DFT results

HSE06 hybrid DFT run on CdPtF6 (space group R-3) finished: calculated smallest direct gap = 4.350 eV
r2SCAN meta-GGA run on NaO4Cl (space group I-42m) finished: calculated smallest direct gap = 7.361 eV
AM05 run on scheelite-type YVO4 (space group I41/a), -1% biaxial strain in the (100) plane finished: calculated smallest direct gap = 2.783 eV [expt.: unstrained YVO4 (I41/amd): band gap 3.5 eV]
GW (G0W0 from HSE06) run on MgWO4 (space group C2/c) finished: calculated smallest direct gap = 6.319 eV [expt.: MgWO4 (wolframite, monoclinic, P2/c): band gap 4.06 eV]
DFT (PBEsol) run on Cd2MgS3 (space group Imm2) finished: calculated smallest direct gap = 1.676 eV
HSE06 hybrid DFT run on Pb2SnCl6 (space group R-3m), using the Pb2SnBr6 cell parameters (remark: doubtful: a control may not isolate what it is meant to, or may not be quite as described) finished: calculated smallest direct gap = 3.876 eV
DD-RSH-CAM+SOC run on 3R-YCuO2, +2% (11-20) biaxial strain, out-of-plane dimension fixed finished: calculated smallest direct gap = 5.191 eV
AM05 run on Ge3SiO8 (space group R-3) finished: calculated smallest direct gap = 1.660 eV
evGW0@r2SCAN run on α-SnS (space group Pnma), +3% biaxial strain in the (100) plane, other dimensions held (remark: doubtful: the result may owe much to the strain of another method's geometry) finished: calculated smallest direct gap = 2.056 eV [expt.: unstrained SnS (orthorhombic layered Pmcn, Pnma): smallest direct gap 1.29 eV (300 K, polarised photoluminescence)]
BLYP run on 3R-AgGaO2, -3% strain applied along the [1-100] axis finished: calculated smallest direct gap = 1.909 eV [expt.: unstrained AgGaO2 (β, Pna21): band gap 2.1 eV]
HSE06 hybrid DFT run on Si4Ge3Sn (space group R3m) finished: calculated smallest direct gap = 0.416 eV
HSE06 hybrid DFT run on kesterite-type Cu2ZnSnS4 finished: calculated smallest direct gap = 1.307 eV